First-principles data

formula	symmetry	system	method	remark	result	observed
gray tin (Sn)	-	-	DFT-PBE	-	volume 36.7 Å³/atom	volume 34.19 Å³/atom (diffraction)
BaRhAgAs2	I-4m2	-1.5% biaxial strain in the (001) plane	DFT-PBE	-	volume 22.9 Å³/atom	-
Sr2HfSnO6	P4/m	-	MACE-MPA-0 (machine-learned potential)	-	bulk modulus 145 GPa	-
Al$_{2}$Cu$_{2}$SbPCl$_{2}$	C2	-	DFT-HSE06	-	calculated band gap 2.05 eV	-
AgNaH$_{2}$O$_{2}$	Pma2	-	DFT (LDA)	-	volume 9.3 Å³/atom	-
Nb$_{2}$O$_{5}$	I4/mmm	-	DFT-PBEsol	-	lattice constant a 5.230 Å; lattice constant c 9.613 Å; density 3.357 g/cm³; mean distance to the nearest neighbour 1.905 Å; shortest distance from Nb to another atom 1.886 Å	Nb2O5 (phase not stated): density 4.47 g/cm³
HgCd$_{2}$BeSe$_{4}$	Pm	-	PET-OMAD-S (machine-learned potential)	-	energy of formation -0.50 eV/atom	-
AuCl	P63mc	-	DFT-PBE	doubtful: it relaxed to a cell whose proportions differ from the given one's by over 8%; without LO-TO splitting	top optical phonon 286 cm-1	-
L11 PdPt	-	-	DFT-PBE	-	volume 15.4 Å³/atom	-
GeSc$_{2}$SeTe$_{3}$	R3m	-	rev-vdW-DF2	-	density 5.497 g/cm³; mean distance to the nearest neighbour 2.809 Å; lattice constant a 3.984 Å; lattice constant c 41.15 Å; mean distance from the Sc site to its 6 nearest neighbours 2.836 Å	-
Cd2MgSeTe2	P3m1	-	revPBE+D3(BJ)	-	hole mass (harmonic mean over directions) 0.267 m_e	-
MoNb$_{2}$TiN$_{4}$	P2/m	-	DFT-PBEsol	-	density of states within about 0.2 eV of the Fermi level 0.276 states/eV per atom	-